Simulation summary

* orthorhombic Ga5 P3 Se3 (Pmm2, no. 25): DFT-PBEsol (remark: without LO-TO splitting) top zone-centre optical mode 382 cm-1
* monoclinic Be2 F5 Rb1 (C2, no. 5), [010]–[100] shear strain: +4.5%: DFT-r2SCAN (remark: without LO-TO splitting) top zone-centre optical mode 970 cm-1
* tetragonal Al2 Nb1 Rh3 (P4/mmm, no. 123), constrained to the NbRh$_3$Ga$_2$ lattice: DFT-HSE06 (remark: without LO-TO splitting) top zone-centre optical mode 367 cm-1
* orthorhombic Cu1 I1 K2 (Cmcm, no. 63): DFT-PBEsol (remark: without LO-TO splitting) top zone-centre optical mode 227 cm-1
* rhombohedral Cd1 Se2 Te2 Zn3 (R3m, no. 160), uniaxially strained by +0.75% along [11$\bar{2}$0]: PET-OMat-S (machine-learned potential) (remark: without LO-TO splitting) top zone-centre optical mode 211 cm-1
* Ca2ZrSnN4 (P2/m), at 6 GPa: HSE12s (remark: without LO-TO splitting) top zone-centre optical mode 674 cm-1
* InAl2P3 (Imm2), at 4 GPa: DFT-PBEsol (remark: without LO-TO splitting) top zone-centre optical mode 467 cm-1
* Cd4SnSe5 (I4/mmm), +1% uniaxial strain along [110]: DFT-r2SCAN (remark: without LO-TO splitting) top zone-centre optical mode 166 cm-1
* rhombohedral Cu1 Se2 Y1 (R$\bar{3}$m, no. 166): DFT (LDA) (remark: without LO-TO splitting) top zone-centre optical mode 338 cm-1
* monoclinic Al1 As2 Ga2 In1 N2 (Pm, no. 6), 6 GPa: PET-OMat-S (machine-learned potential) (remark: without LO-TO splitting) top zone-centre optical mode 590 cm-1
* LaPd2Ga (R-3m): optB88-vdW (remark: without LO-TO splitting) top zone-centre optical mode 195 cm-1
* tetragonal Ge2 La1 Pd1 Si1 (I4mm, no. 107): AM05 (remark: without LO-TO splitting) top zone-centre optical mode 353 cm-1
* trigonal B1 In2 P2 Sb1 (P3m1, no. 156): DFT-HSE06 (remark: without LO-TO splitting) top zone-centre optical mode 575 cm-1
* tetragonal Al2 Nb1 Pt1 (P4/mmm, no. 123): optB88-vdW (remark: without LO-TO splitting) top zone-centre optical mode 326 cm-1
* rhombohedral Al4 Cu1 Ir2 (R$\bar{3}$m, no. 166), [1$\bar{1}$00]–[11$\bar{2}$0] shear strain: +1.5%: DFT-PBEsol (remark: without LO-TO splitting) top zone-centre optical mode 369 cm-1
* rhombohedral cesium hexafluoroaurate (R$\bar{3}$m, no. 166), -0.5% isotropic strain within the (0001) plane: PBE0-1/3+SOC (remark: without LO-TO splitting) top zone-centre optical mode 657 cm-1 [observed: unstrained CsAuF6 (R-3): highest zone-centre phonon = 640 cm⁻¹ (powder, infrared absorption)]
* trigonal Ca3 S1 Se2 (P$\bar{3}$m1, no. 164), 0.5 GPa: DFT-PBEsol (remark: without LO-TO splitting) top zone-centre optical mode 288 cm-1
* ZrGa2-type TiAl$_2$, -3% isotropic strain within the (100) plane: PET-MAD-S 1.6 (machine-learned potential) (remark: without LO-TO splitting) top zone-centre optical mode 384 cm-1
* tetragonal In1 Ta3 (P4/mmm, no. 123): optB88-vdW (remark: without LO-TO splitting) top zone-centre optical mode 176 cm-1
* tetragonal Br4 Cu2 Zn1 (P$\bar{4}$2m, no. 111), 1.5 GPa: GFN1-xTB (tight binding) (remark: without LO-TO splitting) top zone-centre optical mode 205 cm-1
* stannite-type Cu$_2$HgSiTe$_4$: DFT-r2SCAN (remark: without LO-TO splitting) top zone-centre optical mode 351 cm-1
* Sr2TiGeO6 (Fm-3m): PET-OMat-S (machine-learned potential) (remark: without LO-TO splitting) top zone-centre optical mode 778 cm-1
* Rb2SBr4I2 (C2/m): optB88-vdW (remark: without LO-TO splitting) top zone-centre optical mode 279 cm-1
* RuMn (R-3m): DFT-PBEsol (remark: not the ground state; doubtful; without LO-TO splitting) top zone-centre optical mode 255 cm-1